According to PET-MAD-S 1.6+D3(BJ) (machine-learned potential), CaF2 [P42/mnm] has a volume of 15.8 Å³/atom. When CaF2 (Fm-3m) is measured, the volume is 13.50 Å³/atom (100 K, diffraction).